Computed values

At the r2SCAN+rVV10 level, LaScGa2O6 in I-42m, tetragonal shows a hole mass (harmonic mean over directions) of 1.047 m_e.
According to PBE0@PBE, BaCa2Sn3O9 in P4/mmm, tetragonal has a calculated band gap of 3.81 eV.
At the vdW-DF-cx level, LaIr3 in R-3m, rhombohedral (+3% uniaxial strain along [1-100]) (remark: doubtful: the cells may differ in a second way, such as a distortion that only some of them made, so their differences needn't come from the stated change) shows a density of states within about 0.4 eV of the Fermi level of 0.898 states/eV per atom.
According to DFT-PBE, MgZn5Se6 in Cm has a hole mass (harmonic mean over directions) of 0.306 m_e.
According to r2SCAN+rVV10, ordered Si0.5Sn0.5 in Pm-3m, cubic has a volume of 20.9 Å³/atom.
According to DFT-PBE, 14H-carborundum in P3m1, trigonal (+1.5% biaxial strain in the (10-10) plane) has a mean in-plane stress, positive in tension of 7.605 GPa.
At the DFT-PBE level, TiTaO4 in I-4m2 (+3% uniaxial strain along [100], other dimensions held) shows a mean distance to the nearest neighbour of 2.007 Å, a shortest distance from O to its first shell of neighbours of 1.969 Å and a longest distance from O to its first shell of neighbours of 2.145 Å.
According to HSE06@PBE, Na6AsPS4Se4 in P1, triclinic (-1% biaxial strain in the (001) plane) has a calculated smallest direct gap of 1.928 eV.
At the DFT-PBEsol level, ZrCoBi in F-43m, cubic shows a static permittivity of 29.2.
At the DFT-PBE level, Ta2NbN3 in Pmc21 (+1% biaxial strain in the (100) plane) shows a density of states within about 0.4 eV of the Fermi level of 0.125 states/eV per atom, an energy relative to the unstrained cell of 4.453 meV/atom and a mean in-plane stress, positive in tension of 6.309 GPa.
According to DFT-PBEsol, ScCoO3 in R-3c, rhombohedral has an energy of formation of -2.22 eV/atom.
According to PBE+D3(BJ), In2AlP3 in I-4m2, tetragonal has an energy of formation of -0.30 eV/atom.
According to PET-MAD-S 1.6 (machine-learned potential), C40 vanadium disilicide in P6422, hexagonal has a volume of 12.4 Å³/atom. In the lab, it shows a volume of 12.82 Å³/atom (diffraction).
At the CHGNet 0.3.0 (machine-learned potential) level, LaSbAl2O6 in R32 shows a lowest optical phonon at the zone centre (negative if imaginary) of -179.2 cm⁻¹.
At the HSE06@PBE level, wurtzite GaAs in P63mc (-2.4% uniaxial strain along [1-100], other dimensions held) shows a calculated smallest direct gap of 1.175 eV. Experiment gives unstrained GaAs (zincblende, F-43m) a band gap of 1.43 eV.
According to DFT (LDA), Nb2O5 (diniobium pentoxide) in Pmmn, orthorhombic (+2.25% biaxial strain in the (010) plane, other dimensions held) has a hole mass (harmonic mean over directions) of 2.196 m_e, an energy relative to the unstrained cell of 15.02 meV/atom and a mean in-plane stress, positive in tension of 7.729 GPa.
According to PBE+D3(BJ), CdSiO3 (cadmium metasilicate) in C2/m, monoclinic (remark: doubtful) has a hole mass (harmonic mean over directions) of 2.214 m_e.
According to DFT-PBE, Ba2TiSnO6 in P4/mmm (-2% biaxial strain in the (110) plane) has a lattice constant a of 4.103 Å, a lattice constant c of 8.033 Å, a density of 6.599 g/cm³, a mean distance to the nearest neighbour of 2.172 Å, a shortest distance from Ti to its first shell of neighbours of 1.934 Å and a longest distance from Ti to its first shell of neighbours of 2.052 Å.
According to DFT-r2SCAN, PbSnF4 in C2221 (-2% biaxial strain in the (010) plane) has a volume of 16.9 Å³/atom.
At the DFT-r2SCAN level, TiV2NbSi8 in Pmm2, orthorhombic (-2% biaxial strain in the (001) plane) shows a longest distance from Si to its first shell of neighbours of 3.025 Å and a strain normal to the (001) plane of 1.779 %.
According to PET-OMat-S (machine-learned potential), ideal β-cristobalite silicon(IV) oxide (+1.2% uniaxial strain along [001]) has a volume of 17.3 Å³/atom. When unstrained SiO2 (Fd-3m) is measured, the volume is 15.04 Å³/atom (diffraction).
According to DFT-PBEsol, FeNiB in Ima2 has a volume of 8.6 Å³/atom.
At the DFT-PBEsol level, Co2Ni3Cu2 in Cm, monoclinic (-1.6% uniaxial strain along [001]) shows a density of states within about 0.2 eV of the Fermi level of 1.102 states/eV per atom, a spin polarisation near the Fermi level of -67.92 %, a largest spin moment on one atom of 1.664 μB, an energy relative to the unstrained cell of 1.497 meV/atom and a uniaxial stress, positive in tension of -2.799 GPa.
According to rev-vdW-DF2, Hf2TaSe6 in P-3m1, trigonal (+2.25% shear strain between [11-20] and [1-100]) has a density of states within about 0.2 eV of the Fermi level of 0.301 states/eV per atom, an energy relative to the unstrained cell of 1.771 meV/atom and a shear stress of 1.063 GPa.